Calculated properties

wurtz-stannite MgCu2SiS4, platinum-for-copper substitution (Pt_Cu), 12.5% Pt doping
functional: HSE
calculated widest band gap in the vicinity of the Fermi level: 1.683 eV
calculated energy of the lowest unoccupied state relative to the highest occupied state: 1.177 eV
net spin magnetization integrated over the cell: 1 μ_B
largest local spin magnetic moment μ_spin: 0.418 μ_B
observed: undoped MgCu2SiS4 (Pmn21): band gap = 3.2 eV (powder, UV/Vis/NIR diffuse reflectance)

Ge5Si7 (space group P-4m2, #115)
functional: MS0
calculated widest band gap in the vicinity of the Fermi level: 1.020 eV
calculated energy of the lowest unoccupied state relative to the highest occupied state: 1.020 eV

Zn6S3SeTe2 (space group Cm, #8), neutral zinc monovacancy (V_Zn) (site 3 of 6), 24-atom supercell
functional: WC
calculated widest band gap in the vicinity of the Fermi level: 1.187 eV
calculated energy of the lowest unoccupied state relative to the highest occupied state: 0.000 eV

8H-SiC (space group P6_3mc, #186), palladium-for-silicon substitution (Pd_Si) (site 1 of 4), 3.12% Pd doping
functional: r²SCAN
remark: doubtful: the moment doesn't fit the electron count, so bands are partly filled on this k-mesh
calculated widest band gap in the vicinity of the Fermi level: 0.420 eV
calculated energy of the lowest unoccupied state relative to the highest occupied state: 0.000 eV
observed: undoped SiC (8H, P63mc): band gap = 2.86 eV (indirect, exciton gap)

Ge4Si3 (space group Cm, #8)
functional: GGA-PBEsol
calculated widest band gap in the vicinity of the Fermi level: 0.418 eV
calculated energy of the lowest unoccupied state relative to the highest occupied state: 0.418 eV

akimotoite (MgSiO3) (space group R-3, #148), calcium-for-magnesium substitution (Ca_Mg), 1 in every 8 substituted
functional: r2SCAN+D3(BJ)-ATM
calculated widest band gap in the vicinity of the Fermi level: 6.935 eV
calculated energy of the lowest unoccupied state relative to the highest occupied state: 6.935 eV
observed: undoped MgSiO3 (enstatite, Pbca): band gap = 8.8 eV (300 K, normal-incidence specular reflectance)

stannite-type CuMn2InSe4 (space group I-42m)
functional: r²SCAN
calculated widest band gap in the vicinity of the Fermi level: 1.187 eV
calculated energy of the lowest unoccupied state relative to the highest occupied state: 1.187 eV

Cd2Hg3ZnSe6 (space group P3m1, #156), sulfur-for-selenium substitution (S_Se) (next to 1 Cd and 3 Hg), 1 in every 24 substituted
functional: HSE
calculated widest band gap in the vicinity of the Fermi level: 0.589 eV
calculated energy of the lowest unoccupied state relative to the highest occupied state: 0.589 eV